{"formula": "1T-NbSe2", "sg": "P-3m1", "xc": "GFN1-xTB (tight binding)", "V/N [Å^3/atom]": 17.3, "lab value": "NbSe2 (P-6m2): volume 22.24 Å³/atom (diffraction)"}